Calculated properties

ordered Hf₀.₈Zr₀.₂Se₂ [C2/m], atomically thin sheet, 1L nanosheet
functional: vdW-DF-C09
VBM depth below vacuum: 5.72 eV

O₄SiZn₂ [I4̄2d], neutral zinc vacancy defect (Vac(Zn)), supercell size: 28 atoms
functional: DFT (PBE)
avg. 1NN radial relaxation around the defect (+ outward, − inward): 0.116 angstrom
largest host-atom relaxation distance: 0.125 angstrom

Bi3As5 [R3m], neutral Bi-on-As antisite (next to 3 Bi), 32-atom cell, Bi-rich
functional: vdW-DF-cx
remark: doubtful: it includes the strain energy of another functional's geometry
formation energy E_f: 0.52 eV

C₅Ti₈ [R3̄m], neutral interstitial boron (Bᵢ), supercell size: 26 atoms
functional: DFT (PBE)
density of states within about 0.4 eV of the Fermi energy: 0.484 states/eV per atom

KBe2BO3F2 [R32], neutral K vacancy, 36-atom cell, from the pure elements
functional: DFT-LDA
remark: doubtful: it includes the strain energy of another functional's geometry
formation energy E_f: 6.77 eV

FeB-type TiSi [Pnma], (010) surface, 7.2 Å film
functional: DFT (PBEsol)
mean NN distance: 2.435 angstrom
distance between the top and bottom atomic planes of the slab: 5.630 angstrom
shortest interatomic distance: 2.349 angstrom

Al, neutral vacancy (Vac(Al)), relative to the pure elements, supercell of 36 atoms
functional: MACE-MPA-0 (machine-learned potential)
formation energy E_f: 0.68 eV
experiment: Al (fcc, Fm-3m): vacancy formation energy = 0.66 eV (quenching)

AlN(112̄0) surface, 9.4 Å thin film
functional: CHGNet 0.3.0 (machine-learned potential)
surface energy per unit area: 1.67 J m⁻²

CuI₂O₂Sr₂ [I4/mmm]
functional: PBE+D3(BJ)
volume per atom: 22.7 Å³/atom

ordered In₀.₈Ga₀.₂As [R3m]
functional: PBE+D4
calculated VBM–CBM gap: 0.00 eV
experiment: In0.8Ga0.2As (alloy, zinc blende, F-43m): band gap = 0.51 eV (film, 300 K, photoluminescence)

Al₄O₈Si [C2/m], oxygen-site nitrogen (N(O)) (next to 4 Al), 6.25% N substitution
functional: DFT (PBE)
total spin magnetic moment of the cell: 1 μB

ordered Mg₀.₂₅Cd₀.₇₅O [Pm3̄m]
functional: DFT-LDA
density of states within about 0.4 eV of the Fermi energy: 0.029 states/eV per atom

HfNbW2O8 [Pmmm]
functional: r2SCAN meta-GGA
remark: doubtful: it includes the strain energy of another functional's geometry
ΔHf: -2.50 eV atom⁻¹

AlGaN₄ScY [Cm]
functional: r2SCAN meta-GGA
highest Γ-point phonon frequency of the simulation cell: 720.5 cm⁻¹
excess enthalpy over a mechanical mixture of Cm Y₂ScGaN₄ and Cm Al₂ScGaN₄: 70.09 meV atom⁻¹

ordered AlP₀.₈As₀.₂(100) surface [Imm2], 7.8 Å thin film
functional: SCAN
VBM depth below vacuum: 5.96 eV

ordered Mg₀.₈Zn₀.₂O [R3̄m]
functional: PBE+D4
remark: doubtful: it includes the strain energy of another functional's geometry
ΔHf: -2.50 eV atom⁻¹